- orthorhombic WMn (Cmmm, #65), strained +2.25% in shear between [100] and [001]: DFT-LDA magnetic moment per atom 0.6 μB/atom
- cubic ScHfFe4 (F-43m, #216), under biaxial strain of +3% in the (110) plane: PET-OMat-S (machine-learned potential) cell volume per atom 15 A^3/atom
- PdPtSi2 (Pmn21): rSCAN density of states within about 0.2 eV of the Fermi energy 0.251 states/eV per atom
- Ti4Nb4Si5Ge3 (Pm): revTPSS density of states within about 0.4 eV of the Fermi energy 0.534 states/eV per atom
- Pd3In2Bi2 (C2/m): SevenNet-0 (machine-learned potential) lowest q = 0 optical phonon frequency ν_opt (minus sign if imaginary) 42.88 cm⁻¹
- tetragonal Zr2N2O (I4/mmm, #139): DFT (PBEsol) B0 157 GPa
- rhombohedral ordered Ga0.75Al0.25N (R-3m, #166), under biaxial strain of -0.75% in the (0001) plane: PET-OMat-S (machine-learned potential) strain-induced change in total energy 1.839 meV/atom, ⟨σ∥⟩ (tension positive) -4.208 GPa
- monoclinic ordered Hf0.5Zr0.5TaS4 (P2/m, #10), [010] axis strained uniaxially by -1%: PBE+D3(BJ) unit-cell edge length a 6.021 Å, b-axis lattice constant 3.412 Å, c-axis length 11.51 Å, calculated density 6.236 g cm⁻³, mean nearest-neighbour (NN) spacing 2.480 Å, distance from sulfur to the closest atom in its first coordination shell 2.466 Å
- trigonal TiSiC2 (P3m1, #156), under biaxial strain of -1.5% in the (0001) plane: DFT (PBEsol) cell volume per atom 11 A^3/atom
- Bi-I, [1-100] axis strained uniaxially by +1.5%: DFT (PBEsol) mean transverse normal strain -0.525 %
- orthorhombic Mn2CoNi (Pmmm, #47), under biaxial strain of +1.5% in the (100) plane: DFT (PBE) density of states within about 0.4 eV of the Fermi energy 1.246 states/eV per atom, spin polarization P close to the Fermi level -23.24 %, largest atomic spin magnetic moment 2.686 μB, strain-induced change in total energy 1.186 meV/atom, ⟨σ∥⟩ (tension positive) 2.807 GPa
- VSnSSe3 (P3m1): DFT-LDA density of states within about 0.2 eV of the Fermi energy 0.391 states/eV per atom, spin polarization P close to the Fermi level 49.01 %, largest atomic spin magnetic moment 1.060 μB
- Bi3Sb3Se2STe6, 2D slab, uniaxially strained in-plane by +4.5%, normal to a shortest lattice vector, remaining dimensions unchanged: DFT (PBE) mean nearest-neighbour (NN) spacing 2.923 Å, thickness excluding van der Waals radii 7.258 Å, distance from sulfur to the closest atom in its first coordination shell 2.514 Å, maximum first-shell S–neighbour separation r_max 2.897 Å
- tetragonal HfSnO4 (I4_1/a, #88), at a pressure of 4 GPa: MS2 average electron effective mass 0.38 m0
- rhombohedral SnP3 (R-3m, #166), at a pressure of 8 GPa: r2SCAN meta-GGA cell volume per atom 19 A^3/atom [experiment: SnP3 (R-3m) at ambient pressure: volume 20.65 Å³/atom (diffraction)]
- Rb3NaV2O7 (C2221): r2SCAN meta-GGA magnetic moment per atom 0.0 μB/atom
- rhombohedral CrTiCAs (R3m, #160): PW91 computed E_gap 0.0 eV
- Fe3In2 (R-3m), +1% biaxial strain in the (0001) plane: PET-OMat-S (machine-learned potential) cell volume per atom 16 A^3/atom
- GaNbC2 (P3m1): DFT (PBE) E_f 0.4 eV/atom
- hexagonal NbReS4 (P-6m2, #187): r2SCAN+rVV10 magnetic moment per atom 0.1 μB/atom
- rhombohedral Li2GeWO6 (R-3, #148), under biaxial strain of +1.2% in the (10-10) plane: DFT-LDA strain-induced change in total energy 3.162 meV/atom, ⟨σ∥⟩ (tension positive) 4.427 GPa
- tetradymite-type Sb2SeTe2, under biaxial strain of +1% in the (0001) plane: LDA (VWN) computed E_gap 0.0 eV [experiment: unstrained Sb2SeTe2 (R-3m): band gap 0.34 eV (296 K, optical transmission)]
- hexagonal CaAgAs (P-62m, #189), under biaxial strain of -1.6% in the (0001) plane: PBE+D3(BJ) cell volume per atom 20 A^3/atom [experiment: unstrained CaAgAs (P-62m): volume 21.32 Å³/atom (diffraction)]
- Pb2HfZrO6 (Pmm2): DFT (PBE) calculated density 8.791 g cm⁻³, mean nearest-neighbour (NN) spacing 2.150 Å, unit-cell edge length a 4.155 Å, b-axis lattice constant 8.315 Å, c-axis length 4.265 Å, mean distance d_avg of the 5 nearest atoms from the Zr site 2.082 Å